First-principles data

crystal & symmetry & system & method & remark & result & experiment \\
\hline
Tl3ScIn2Se6 & P-3m1 & - & r2SCAN+rVV10 & - & shear modulus 25 GPa; Young's modulus 64 GPa & - \\
C11b niobium disilicide & I4/mmm & - & r2SCAN & - & shear modulus 140 GPa; Young's modulus 334 GPa & NbSi2 (P6222): shear modulus 153.2 GPa (single crystal, resonant ultrasound spectroscopy), Young's modulus 362.8 GPa \\
TlTa$_{6}$S$_{4}$ & P2$_{1}$/c & - & r2SCAN & - & shear modulus 25 GPa; Young's modulus 64 GPa & - \\
Li$_{2}$V$_{4}$O$_{11}$ & C2/m & (010)-oriented surface & r2SCAN+U+rVV10 & - & ionization energy 8.85 eV & - \\
ZnInGa2As3Te & Cmc21 & (110) surface, against: TiO2 & r2SCAN+rVV10 & - & semilocal ionisation energy 4.96 eV; semilocal electron affinity 4.18 eV & - \\
LiAs$_{3}$O$_{8}$ & P2$_{1}$/c & - & r2SCAN+rVV10 & - & volume 9.1 Å³ per atom & - \\
Fe2SiO4 & R-3 & - & r2SCAN+U & - & magnetic moment 0.00 μB per atom & - \\
Hf$_{3}$B$_{2}$Te & P$\bar{3}$m1 & - & r2SCAN & - & volume 17.2 Å³ per atom & - \\
Be$_{2}$SiC$_{2}$ & P$\bar{4}$m2 & - & r2SCAN & - & density 2.85 g/cm³; energy above competing phases 32 meV/atom; cohesive energy 5.76 eV/atom & - \\
Au$_{2}$Cr$_{3}$O$_{12}$ & I4$_{1}$/a & - & r2SCAN+U & - & formation energy -1.05 eV per atom & - \\
Lu2Sn2O7 & Fd-3m & - & r2SCAN & - & formation energy -2.79 eV per atom & - \\
Ga$_{12}$O$_{17}$ & C2/m & (100)-oriented surface & r2SCAN & on (100), with the saddle 0.65 eV below the gas & barrier to splitting gaseous H2O in the try's functional 0.00 eV & - \\
PdGaGe & F$\bar{4}$3m & - & r2SCAN & - & density 7.83 g/cm³; cohesive energy 3.92 eV/atom; states at Fermi level 0.299 per eV per atom & - \\
fcc lanthanum & Fm$\bar{3}$m & - & r2SCAN+rVV10 & - & mean surface energy of the equilibrium shape 0.89 J/m²; flatness of the equilibrium shape 1; elongation of the equilibrium shape 1; sphericity of the equilibrium shape 0.96; formation energy of a 5 nm particle 0.256 eV per atom & - \\
Ca$_{18}$HfOsMo$_{4}$O$_{36}$ & P$\bar{3}$ & - & r2SCAN & - & magnetic moment 0.00 μB per atom & - \\
Pt$_{6}$ZnAl & P4/mmm & (111)-oriented surface & r2SCAN & - & surface energy 1.85 J/m² & - \\
CsPrTeBr2 & Cmcm & - & r2SCAN+rVV10 & 4f moments left out & magnetic moment 0.00 μB per atom & - \\
Ag$_{2}$S (silver sulfide) & Cmcm & - & r2SCAN & - & shear modulus 9 GPa; Young's modulus 26 GPa & - \\
HfRe$_{2}$N$_{6}$ & I4$_{1}$/amd & - & r2SCAN+rVV10 & - & formation energy -0.21 eV per atom & - \\
Mn$_{2}$Co$_{5}$Si$_{12}$ & I4/mmm & - & r2SCAN & - & volume 12.3 Å³ per atom & - \\
Ba$_{2}$GaTaO$_{6}$ & Fm$\bar{3}$m & (210)-oriented surface & r2SCAN & - & surface energy 1.27 J/m² & - \\
Y$_{7}$Cu$_{3}$Te$_{12}$ & P1 & ($\bar{1}$13)-oriented surface & HSE06, as a correction to r2SCAN+rVV10 & a learned potential puts a cut that couldn't be used 0.21 J/m² lower & ionisation energy by HSE06 5.04 eV; electron affinity by HSE06 at the most stable face 4.04 eV & - \\
AgSbTeO$_{6}$ & P312 & - & r2SCAN & - & density 6.06 g/cm³; energy above competing phases -23 meV/atom; cohesive energy 3.82 eV/atom & - \\
ZrTe & P-6m2 & (10-11) surface & r2SCAN & - & surface energy 1.10 J/m² & - \\
CaHf$_{2}$B$_{6}$ & P6/mmm & - & r2SCAN & - & magnetic moment 0.00 μB per atom & - \\
MgZnSnO4 & I-42d & - & r2SCAN & - & formation energy -2.14 eV per atom & - \\
NaSr$_{4}$SnSe$_{3}$S & Pmmn & - & HSE06 & - & calculated band gap 1.04 eV & - \\
Sn$_{6}$SiO$_{8}$ & P6$_{3}$mc & - & HSE06 & - & magnetic moment 0.00 μB per atom & - \\
La5Nd2O10 & P63/mmc & - & r2SCAN & - & formation energy -3.55 eV per atom & - \\
Rh2TiGe & I4/mmm & (213) surface & r2SCAN & - & surface energy 1.95 J/m² & - \\
CuGa$_{2}$O$_{4}$ (copper(II) gallate) & P4$_{1}$22 & - & HSE06 & - & magnetic moment 0.00 μB per atom & - \\
Ir$_{3}$PtGaGe$_{3}$ & Pm & (001)-oriented surface & RPBE & - & adsorption energy of H by RPBE -0.51 eV; adsorption energy of OH by RPBE -0.22 eV; adsorption energy of H less that of OH by RPBE -0.29 eV & - \\